- germanium(II) sulfide [#38]: v2-sregTM density of states within about 0.4 eV of the Fermi energy 0.068 states/eV per atom
- InScYN3 [#44], S atom occupying a N lattice site (site 2 of 3), 1 in 15: LDA calculated largest gap near E_F 1.143 eV, calculated HOMO-LUMO gap 0.000 eV
- Be2LiNaP2 (11-20) [#164], 9.1 Å film: HSEsol (remark: doubtful: it includes the strain energy of another functional's geometry) γ_surf 0.79 J m-2
- AlNiCoRu (100) [#119], 7.2 Å film: PBEsol density of states within about 0.2 eV of the Fermi energy 1.291 states/eV per atom, near-E_F spin polarization -36.42 %, maximum spin magnetic moment on a single atom 1.431 μ_B
- Zn2SnCs2Te4 [#12]: N12-SX calculated minimum direct band gap 1.456 eV
- ULi2N2 (11-20) [#164], 3.4 Å film: HSEsol maximum spin magnetic moment on a single atom 1.670 μ_B
- MnFeSn4 [I422], (100) surface, 9.7 Å film: HSE06 (remark: doubtful: it includes the strain energy of another functional's geometry) γ_surf 0.80 J m-2
- HfPtPdCu [I-4m2]: PBEsol average volume per atom 15.1 A^3/atom
- IrV8 [#139]: SevenNet-l3i5 (machine-learned potential) bulk modulus B 186 GPa
- ZnIrFe2 [#65], neutral Ir antisite on the Zn site, 32-atom cell, from the pure elements: BEEF-vdW (remark: doubtful: it includes the strain energy of another functional's geometry) energy of formation 0.15 eV
- Al2Zn2Pd3 (0001) [#166], 20.4 Å film: HSE06 electron work function 4.21 eV
- Cu4Ag (001) [#12], 12.4 Å film: r²SCAN+D3(BJ)-ATM (remark: doubtful) density of states within about 0.2 eV of the Fermi energy 0.324 states/eV per atom
- InPdPtY [#164], neutral Y antisite on the In site (next to 6 Pd), 32-atom cell, from the pure elements: PBEsol energy of formation -0.02 eV
- vysotskite (palladium monosulfide), Cd atom occupying a Pd lattice site (site 2 of 3), 1 in 16: PET-OMat-S (machine-learned potential) energy of substitution 0.12 eV
- In2Mg6N (111) [#225], 10.2 Å film: HSE06 calculated band-gap energy 0.00 eV
- ilmenite-type ZnSiO3 [R-3], Ru substituting for Si, 1 in 8: r²SCAN0 (remark: doubtful) calculated largest gap near E_F 3.575 eV
- wurtzite gallium monophosphide, Rh atom occupying a Ga lattice site, 1 in 18: LDA calculated largest gap near E_F 0.466 eV, calculated HOMO-LUMO gap 0.000 eV; vs experiment: GaP (P63mc): band gap 2.19 eV (nanostructure, film, 10 K, photoluminescence excitation)
- TlAsSe3 (100) [#4], 14.3 Å film: PBEsol calculated band-gap energy 0.89 eV
- Y3Ca (11-20) [#187], 5.4 Å film: HSE06 density of states within about 0.2 eV of the Fermi energy 1.191 states/eV per atom
- Sb5Se8 (001) [#216], 17.5 Å film: HSE06 (remark: doubtful: the cells may differ in a second way, such as a distortion that only some of them made, so their differences needn't come from the stated change) density of states within about 0.2 eV of the Fermi energy 0.192 states/eV per atom
- CuNiTe, thin film exposing the (001) face, about 12 Å thick (on the ordered crystal's own axes): MS-PBEl density of states within about 0.2 eV of the Fermi energy 0.577 states/eV per atom
- L12 Pt3Zr: PET-MAD-S 1.6 (machine-learned potential) ΔE_f -1.10 eV atom⁻¹; vs experiment: Pt3Zr (P63/mmc): formation enthalpy -552 kJ/mol, or -1.43 eV/atom (298 K)
- FeVTa2 (110) [#225], 6.5 Å film: HSE06 calculated band-gap energy 0.00 eV
- ordered MoS1.5Te0.5 [#10]: r²SCAN+D3(BJ) a-axis length 5.606 Å, lattice parameter b 3.257 Å, c-axis lattice parameter 12.96 Å